First-principles data

[HSE] SrCaTiZrO6 (No. 216): theoretical Eg = 4.00 eV
[SevenNet-0 (machine-learned potential)] Na5FBr4 (No. 139): single-crystal elastic constant C44 = 8.74 GPa, Poisson's ratio (Voigt–Reuss–Hill average) = 0.316, longitudinal sound velocity vl (polycrystalline) = 3.596 km/s, vt (polycrystal) = 1.864 km/s, ΘD (elastic) = 207.2 K
[HSEsol] HfGeO4 (P-4m2): theoretical Eg = 2.36 eV
[HSE] rock-salt SnTe: theoretical Eg = 0.24 eV [experiment: band gap 0.2 eV]
[GGA-PBEsol] AlBiFe2O6 (R3), +0.75% uniaxial strain along [0001]: harmonic mean of the directional hole effective masses = 1.723 m₀, largest atomic spin magnetic moment = 3.646 Bohr magnetons, total energy per atom referenced to zero strain = 0.229 meV per atom, uniaxial stress σ (positive in tension) = 1.108 GPa
[GGA-PBEsol] Sr2ScNbO6 (No. 15): average distance from the Nb site to its 6 nearest neighbors = 1.984 angstrom
[DFT-LDA] RuBNP (No. 187) (remark: doubtful: it relaxed to a cell whose proportions differ from the given one's by over 8%): V/N = 12.4 Å3/atom
[GGA-PBEsol] RbOs2S6 (No. 227): V/N = 23.5 Å3/atom
[GGA-PBEsol] TaSiC2 (No. 156), P3m1 order with 12% unlike pairs: theoretical Eg = 0.00 eV
[GGA-PBE] CaTiO3 (No. 38): V/N = 12.0 Å3/atom [experiment: CaTiO3 (Pnma): volume 11.17 Å³/atom (298 K, diffraction)]
[vdW-DF-C09] SrSnNb2O6 (No. 123): enthalpy of formation = -2.70 eV per atom
[GGA-PBEsol] In4GaP5 (No. 44), -3.6% uniaxial strain along [001], other dimensions held: harmonic mean of the directional hole effective masses = 0.166 m₀, total energy per atom referenced to zero strain = 10.27 meV per atom, uniaxial stress σ (positive in tension) = -3.750 GPa
[GGA-PBEsol] BaSrZr2O6 (P4/mmm), +3.6% biaxial strain in the (001) plane (remark: doubtful): total energy per atom referenced to zero strain = 37.85 meV per atom
[DFT-LDA] 1T-TiTe2 (P-3m1), -1.2% uniaxial strain along [1-100]: theoretical Eg = 0.00 eV [experiment: unstrained TiTe2 (P-3m1): band gap 0 eV (metallic, no gap)]
[GGA-PBEsol] WMo6 (R-3), -1% biaxial strain in the (0001) plane: DOS within ~0.2 eV of EF = 0.598 states/eV per atom, total energy per atom referenced to zero strain = 4.308 meV per atom, average of the two in-plane principal stresses (tension taken as positive) = -4.292 GPa
[r²SCAN] BaAl2 (P4/nmm): enthalpy of formation = -0.29 eV per atom
[GGA-PBE] ZrNbF6 (No. 225): enthalpy of formation = -2.98 eV per atom
[GGA-PBE] AuCuF2 (No. 160), at 1.5 GPa: magnetization M = 0.06 Bohr magnetons per atom
[GGA-PBE] RuCoIrSi6 (No. 44): enthalpy of formation = -0.43 eV per atom
[optB88-vdW] LaPt5 (No. 191), +0.8% uniaxial strain along [1-100] (remark: doubtful): DOS within ~0.2 eV of EF = 0.762 states/eV per atom
[PET-OMAD-S (machine-learned potential)] Pb3S2Se (Cmmm) (remark: doubtful): energy difference ΔE with respect to the Imm2 ordered configuration = 0.829 meV per atom
[PET-MAD-S 1.6+D3(BJ) (machine-learned potential)] TiO2 (No. 137): V/N = 9.8 Å3/atom [experiment: TiO2 (P42/mnm): volume 10.38 Å³/atom (diffraction)]
[GGA-PBEsol] bcc Cs, -0.8% uniaxial strain along [001]: V/N = 108.5 Å3/atom [experiment: unstrained Cs (Im-3m): volume 111.66 Å³/atom (78 K, diffraction)]
[GGA-PBEsol] GaH2F (No. 123) (remark: without LO-TO splitting): highest optical phonon frequency at Γ = 1741 cm^-1
[GGA-PBEsol] Pb3Bi2 (No. 164): V/N = 35.9 Å3/atom
[PET-OMAD-S (machine-learned potential)] Hf5CN4 (R-3m), +3% biaxial strain in the (0001) plane: V/N = 11.9 Å3/atom
[r²SCAN] FeCoPtNi (No. 47) (remark: doubtful: it includes the strain energy of another functional's geometry): enthalpy of formation = -0.22 eV per atom
[r²SCAN] Sc3Si2N3O4 (I-4m2), at 7.5 GPa: volumetric change = -2.773 %
[GGA-PBE] hcp Ag (No. 194) (remark: without LO-TO splitting): highest optical phonon frequency at Γ = 158 cm^-1
[GGA-PBEsol] GaAlB3N5 (No. 160), +1.5% biaxial strain in the (11-20) plane: theoretical Eg = 2.12 eV
[PBE+D3(BJ)] tetragonal GeS2 (No. 122), -1% biaxial strain in the (110) plane: V/N = 22.9 Å3/atom [experiment: unstrained GeS2 (I-42d): volume 22.88 Å³/atom (diffraction)]
[GGA-PBE] FeCo7 (No. 69), -2% biaxial strain in the (010) plane: V/N = 10.8 Å3/atom